Simulation summary

PET-OMAD-S (machine-learned potential) run on AgIn₂Sn₂ in I4/mmm finished: Hill-averaged shear modulus GH = 10.25 GPa, VRH-averaged elastic modulus E = 28.82 GPa, elastic modulus C11 = 67.89 GPa, elastic modulus C12 = 42.64 GPa, elastic modulus C13 = 45.48 GPa, elastic modulus C33 = 57.00 GPa
r²SCAN run on Li₂TiF₆ (lithium hexafluorotitanate) in P4₂/mnm finished: Hill-averaged shear modulus GH = 32.95 GPa, VRH-averaged elastic modulus E = 82.91 GPa, elastic modulus C11 = 91.60 GPa, elastic modulus C12 = 53.55 GPa, elastic modulus C13 = 28.54 GPa
PET-OMat-S+D3(BJ) (machine-learned potential) run on InGa3Sb4 in P-4m2 finished: Hill-averaged shear modulus GH = 25.23 GPa, VRH-averaged elastic modulus E = 64.39 GPa, elastic modulus C11 = 85.85 GPa, elastic modulus C12 = 21.31 GPa, elastic modulus C13 = 36.95 GPa, elastic modulus C33 = 68.93 GPa
MACE-MPA-0 (machine-learned potential) run on WHfCSi in R3m finished: Hill-averaged shear modulus GH = 62.06 GPa, VRH-averaged elastic modulus E = 162.1 GPa, elastic modulus C11 = 276.5 GPa, elastic modulus C12 = 104.3 GPa, elastic modulus C13 = 88.22 GPa, elastic modulus C33 = 175.2 GPa
MACE-MPA-0+D3(BJ) (machine-learned potential) run on ordered GaTe₀.₅Se₀.₅ in R3m finished: Hill-averaged shear modulus GH = 18.42 GPa, VRH-averaged elastic modulus E = 46.39 GPa, elastic modulus C11 = 73.03 GPa, elastic modulus C12 = 21.76 GPa, elastic modulus C13 = 15.60 GPa, elastic modulus C33 = 45.89 GPa
r²SCAN run on CaC2-type barium peroxide finished: Hill-averaged shear modulus GH = 39.94 GPa, VRH-averaged elastic modulus E = 102.2 GPa, elastic modulus C11 = 138.0 GPa, elastic modulus C12 = 69.53 GPa, elastic modulus C13 = 35.57 GPa
MACE-MPA-0 (machine-learned potential) run on Hf₂ZrSnO₈ in R3m finished: Hill-averaged shear modulus GH = 96.85 GPa, VRH-averaged elastic modulus E = 256.0 GPa, elastic modulus C11 = 372.6 GPa, elastic modulus C12 = 149.9 GPa, elastic modulus C13 = 205.5 GPa, elastic modulus C33 = 290.7 GPa
PET-OMat-S (machine-learned potential) run on NbWSi₄ in Amm2 finished: Hill-averaged shear modulus GH = 72.62 GPa, VRH-averaged elastic modulus E = 191.0 GPa, ν_VRH = 0.315, polycrystalline longitudinal sound velocity = 6.009 km s⁻¹, shear sound speed (polycrystalline) = 3.123 km s⁻¹, Debye temperature ΘD from the average sound velocity = 427.1 K
LDA run on GaP (gallium(III) phosphide) in F4̄3m, keeping the GaAs lattice finished: Hill-averaged shear modulus GH = 48.73 GPa, VRH-averaged elastic modulus E = 110.3 GPa, elastic modulus C11 = 100.0 GPa, elastic modulus C12 = 24.79 GPa, elastic modulus C44 = 57.96 GPa [lab value: unstrained GaP (F-43m): Young's modulus = 140 GPa, C44 = 70 GPa; unstrained GaP (cubic ZnS structure, F-43m): C11 = 141.2 GPa; unstrained GaP (cubic, F-43m): C12 = 62.5 GPa (single crystal); unstrained GaP (zincblende, F-43m): shear modulus = 58 GPa (isotropic polycrystal average)]
PET-MAD-S 1.6 (machine-learned potential) run on InAuSb₂ in P3m1 finished: Hill-averaged shear modulus GH = 6.69 GPa, VRH-averaged elastic modulus E = 19.21 GPa, elastic modulus C11 = 57.54 GPa, elastic modulus C12 = 43.68 GPa, elastic modulus C13 = 47.59 GPa, elastic modulus C33 = 67.17 GPa
PET-OMat-S+D3(BJ) (machine-learned potential) run on Y₂InVO₇ in Cm finished: Hill-averaged shear modulus GH = 26.90 GPa, VRH-averaged elastic modulus E = 73.99 GPa, ν_VRH = 0.375, polycrystalline longitudinal sound velocity = 5.535 km s⁻¹, shear sound speed (polycrystalline) = 2.475 km s⁻¹, Debye temperature ΘD from the average sound velocity = 332.3 K
PET-MAD-S 1.6 (machine-learned potential) run on WC (tungsten carbide) in P6₃mc, keeping the WN lattice finished: Hill-averaged shear modulus GH = 62.04 GPa, VRH-averaged elastic modulus E = 175.1 GPa, elastic modulus C11 = 514.6 GPa, elastic modulus C12 = 203.3 GPa, elastic modulus C13 = 208.1 GPa, elastic modulus C33 = 734.5 GPa [lab value: unstrained WC (P-6m2): shear modulus = 270 GPa (298 K), Young's modulus = 710 GPa]